| Crystal | Space group | System | measured | Theory | Compression modulus [GPa] |
|---|---|---|---|---|---|
| Na2Ba6BiSbO12 | R-3 | - | - | SevenNet-l3i5 (machine-learned potential) | 77 |
| cubic scandium bismuthide | No. 225 | at the lattice parameters of ScSb | - | DFT-PBEsol | 89 |
| rhombohedral Ga4AlIn3P8 | No. 160 | - | - | MACE-MPA-0 (machine-learned potential) | 76 |
| hexagonal Ta2Nb2ZrWN6 | No. 174 | - | - | PET-OMat-S (machine-learned potential) | 280 |
| NiCuMg | P3m1 | - | - | SevenNet-0 (machine-learned potential) | 106 |
| zinc aluminate spinel | No. 227 | - | bulk modulus 201.7 GPa (normal spinel, high-pressure powder X-ray diffraction) | SevenNet-0 (machine-learned potential) | 186 |
| rhombohedral In2GaAlS6 | No. 146 | - | - | SevenNet-0 (machine-learned potential) | 70 |
| orthorhombic WFeCo2P2 | No. 26 | - | - | MACE-MPA-0 (machine-learned potential) | 215 |